Computed values

* trigonal KTlO2 [P-3m1]: GGA-PBEsol (remark: doubtful) mean electronic relative permittivity 4.888, long-wavelength refractive index (mean over directions) 2.211
* LiGaS2 [I-42d]: rSCAN energy of formation -1.21 eV per atom
* trigonal FeCo4Pd [P3m1]: SevenNet-l3i5 (machine-learned potential) lowest optical phonon at the zone centre (negative if imaginary) 59.22 cm⁻¹
* trigonal WSSe [P-3m1]: r2SCAN+D3(BJ) volume 19.2 Å³ per atom
* rhombohedral In4GaAs2Sb3 [R3m]: GGA-PBEsol (remark: without LO-TO splitting) top optical phonon 208 cm⁻¹
* cubic TaNiSi [F-43m]: HSE elastic constant C44 87.98 GPa, Poisson's ratio (Hill average) 0.321, longitudinal speed of sound in a polycrystal 5.623 km/s, transverse speed of sound in a polycrystal 2.890 km/s, elastic Debye temperature 392.6 K
* monoclinic LuScAl4S8 [C2/m]: DFT-LDA (remark: doubtful: it includes the strain energy of another functional's geometry) energy of formation -1.39 eV per atom
* rhombohedral InAl3P3Sb [R3m]: DFT-LDA volume 23.1 Å³ per atom
* HfRuI2Br4 [C2/m]: DFT-LDA highest zone-centre vibration of the computed cell 258.7 cm⁻¹
* KH2N [Cm]: HSE volume 14.2 Å³ per atom [experimental value: KH2N (P21/m): volume = 13.86 Å³/atom (diffraction)]
* Ba2ScAsO6 [Fm-3m]: SevenNet-0 (machine-learned potential) longitudinal speed of sound in a polycrystal 6.455 km/s, transverse speed of sound in a polycrystal 3.715 km/s, elastic Debye temperature 518.4 K
* rhombohedral Hf2V3Mn [R-3m]: PET-OMat-S (machine-learned potential) lowest optical phonon at the zone centre (negative if imaginary) 124.3 cm⁻¹
* orthorhombic RuWN [Imma]: GGA-PBEsol lowest optical phonon at the zone centre (negative if imaginary) -62.43 cm⁻¹
* KMgCuSe2 [P2/c], at 6 GPa: PET-OMat-S (machine-learned potential) volume 22.1 Å³ per atom
* CsMg2GaSe4 [I-42m]: TM volume 27.8 Å³ per atom
* B2 VRu: GGA-PBEsol energy of formation -0.22 eV per atom
* trigonal AgLi2LaP2 [P-3m1], uniaxially strained by -1.5% along [0001]: PBEsol+D3(BJ) volume 16.6 Å³ per atom
* cubic LaSc3S4 [Pm-3m]: MS2 calculated band gap 0.00 eV
* tetragonal KNaHgTe2 [I-4m2]: WC mean electron mass 0.07 electron masses
* gamma-InSe [R3m], (0001) plane strained biaxially by +2.4%, remaining dimensions unchanged: PET-OMat-S+D3(BJ) (machine-learned potential) (remark: without LO-TO splitting) top optical phonon 212 cm⁻¹ [experimental value: unstrained InSe (gamma (layered), R3m): highest zone-centre phonon = 227 cm⁻¹ (Raman)]
* orthorhombic HfSn2SiO8 [Cmm2]: GGA-PBEsol bulk modulus 221 GPa
* orthorhombic La4NiGa3 [Pmm2]: r²SCAN density of states within about 0.2 eV of the Fermi level 0.870 states/eV per atom
* monoclinic Ag2Sb [C2/c]: SevenNet-l3i5 (machine-learned potential) (remark: doubtful: it relaxed to a cell whose proportions differ from the given one's by over 8%) energy of formation 0.06 eV per atom
* rhombohedral HgAl4Sb4S [R3m]: GGA-PBEsol volume 28.4 Å³ per atom